First-principles data

When an isolated sheet of ordered MoS$_{1.5}$Se$_{0.5}$ (space group Cm) (2-layer slab) is calculated with HSE06@PBE, the theoretical bandgap energy is 1.6 eV. In experiments on MoS1.5Se0.5 (alloy, P63/mmc), the optical gap is 1.79 eV (1 layer, photoluminescence).
We ran MACE-MPA-0+D3(BJ) (machine-learned potential) on Zn4S3Se (space group Amm2) and found that its atomic volume is 20 Å^3/atom.
We ran SCAN on rock-salt YS and found that its theoretical bandgap energy is 0.0 eV. In the lab, it shows a band gap of 0 eV (a metal, no gap).
When Ga$_2$Pt$_3$Pd$_3$ (space group Fmmm) is calculated with MACE-MPA-0 (machine-learned potential), the G$_{Hill}$ is 55.77 GPa, the Young's modulus (Voigt–Reuss–Hill average) is 150.7 GPa, the maximum zone-centre phonon frequency ω$_{max}$ of the modelled cell is 220.3 1/cm, the Poisson's ratio (Hill) is 0.351, the v$_L$ (polycrystal) is 4.144 km/s and the transverse wave speed c$_T$ in a polycrystalline solid is 1.985 km/s.
When neutral antisite indium on the aluminum sublattice in ordered In$_{0.5}$Al$_{0.5}$Sb (space group P$\bar{4}$m2) (32-atom supercell, elemental reference states) is calculated with PBE+D3(BJ) (remark: doubtful: it includes the strain energy of another functional's geometry), the E$_f$ is 0.2 eV.
When bismuth on the tin site (site 1 of 2) in PtSnS$_4$ (space group P3m1) (1/6 substitution) is calculated with PBE+D3(BJ), the theoretical largest energy gap near the Fermi level is 0.396 eV and the theoretical gap between the highest occupied and lowest unoccupied levels is 0.000 eV.
We ran DFT (PBEsol) on aluminum on the germanium site (site 1 of 2) in ZrHfGe$_2$O$_8$ (space group I$\bar{4}$m2) (1/6 substitution) and found that its energy of substitution is -0.7 eV.
We ran DFT (PBE) on the (11$\bar{2}$0) surface plane of rhombohedral Bi (space group R$\bar{3}$m) (6.9 Å thick layer) and found that its ionization energy is 4.4 eV.
We ran DFT (PBEsol) on Al substituting for Mg in MgTe (space group I4/mmm) (under +1.5% of biaxial strain in the (001) plane, 1 in 16) and found that its a is 4.239 angstrom, its length of lattice vector c is 5.852 angstrom, its average of the 6 shortest interatomic distances from the doping site is 2.894 angstrom and its relative variation of the volume per atom is -0.175 %.
We ran DFT-LDA on the (100) surface plane of TaAlO$_4$ (space group I$\bar{4}$m2) (7.6 Å thick layer) and found that its average nearest-neighbour interatomic distance is 1.853 angstrom, its height difference between the highest and lowest nuclei in the film is 6.067 angstrom and its minimum interatomic distance is 1.791 angstrom.
When the (010) surface plane of BiSbSeTe$_2$ (space group Cm) (4.2 Å thick layer) is calculated with WC, the electron affinity is 3.4 eV.
When neutral interstitial sulfur in ordered AlSe$_{0.75}$S$_{0.25}$ (space group Cm) (32-atom supercell) is calculated with PBE0@PBE, the theoretical largest energy gap near the Fermi level is 2.687 eV and the theoretical gap between the highest occupied and lowest unoccupied levels is 2.687 eV.